First-principles data

Task: estimate the DFT-LDA result for CdHgBr4 in P-4m2.
Answer: stiffness matrix element C13 17.55 GPa, stiffness matrix element C33 20.05 GPa and stiffness matrix element C44 6.52 GPa

Q: What does GGA-PBEsol give for Li₂Pt₅Zn₅ in Cmm2, No. 35 (-1.5% biaxial strain in the (001) plane, other dimensions held)?
A: The nearest-neighbor distance averaged over all atoms is 2.528 Å, the shortest bond length from Pt to its first coordination sphere is 2.475 Å and the longest Pt–X distance (X = first-shell neighbor) is 3.123 Å.

Task: estimate the r²SCAN result for HfSi in Cmmm, No. 65.
Answer: crystal density 9.816 g/cm3, nearest-neighbor distance averaged over all atoms 2.702 Å, lattice parameter along the a axis 3.868 Å, length of lattice vector b 4.789 Å, lattice constant c 3.773 Å and ⟨d_NN⟩ (Hf site, 4-fold coordination) 2.702 Å
As measured, HfSi (FeB type, Pnma) has a density of 10.27 g/cm³.

Task: estimate the GFN1-xTB (tight binding) result for SbGa₃P₄ in R3m, No. 160.
Answer: average volume per atom 23.6 A^3/atom

Task: estimate the PET-OMat-S (machine-learned potential) result for CoTe in P6₃/mmc, No. 194.
Answer: frequency of the lowest Γ-point optical mode (negative values denote imaginary frequencies) 94.28 1/cm

Task: estimate the r²SCAN result for NiAs-type MnSe in P63/mmc (+2% biaxial strain in the (0001) plane).
Answer: largest on-site spin moment 4.309 μB

Q: What does GGA-PBE give for MgPt in P213 (remark: doubtful: it includes the strain energy of another functional's geometry)?
A: The formation energy is -0.62 eV/atom.
Measurements on it find a formation enthalpy of -157 kJ/mol (give or take 0.022, at 298 K, by solution calorimetry).

Q: What does GGA-PBEsol give for InGa₂Sb₃ in P3m1, No. 156?
A: The average volume per atom is 30.6 A^3/atom.

Q: What does GGA-PBE give for bcc In?
A: The average volume per atom is 27.9 A^3/atom.
When In (I4/mmm) is measured, the volume is 26.02 Å³/atom (diffraction).

Task: estimate the PBE+D3(BJ) result for a two-dimensional structure of Sn₃S₄Se₂ (+1.5% uniaxial strain in its plane, at right angles to a shortest lattice vector).
Answer: calculated minimum direct energy gap 1.038 eV

Task: estimate the GGA-PBEsol result for In₃Ga₄P₇ in R3m, No. 160 (-4.5% biaxial strain in the (0001) plane, other dimensions held).
Answer: E(ε) − E(0) 57.26 meV/atom and ⟨σ_∥⟩ (tension positive) -9.925 GPa

Q: What does GGA-PBE give for ordered Ga₀.₈Al₀.₂Sb in I-4m2, No. 119?
A: The crystal density is 5.056 g/cm3, the nearest-neighbor distance averaged over all atoms is 2.692 Å, the lattice parameter along the a axis is 4.405 Å, the lattice constant c is 30.97 Å and the ⟨d_NN⟩ (Sb site, 4-fold coordination) is 2.692 Å.

Q: What does SevenNet-0 (machine-learned potential) give for ordered In₀.₈Al₀.₂N in I4/mmm, No. 139?
A: The average volume per atom is 12.3 A^3/atom.

Q: What does GGA-PBEsol give for FeBi₂SnO₆ in Cm, No. 8 (remark: not the ground state)?
A: The magnetic moment is 0.41 μB per atom.

Q: What does PET-OMAD-S (machine-learned potential) give for Si₂CGe in P-4m2, No. 115?
A: The frequency of the lowest Γ-point optical mode (negative values denote imaginary frequencies) is 179.7 1/cm.

Q: What does GGA-PBEsol give for InGa₂Al₂As₅ in Cm, No. 8 (-1% uniaxial strain along [010])?
A: The effective mass of electrons is 0.04 m0.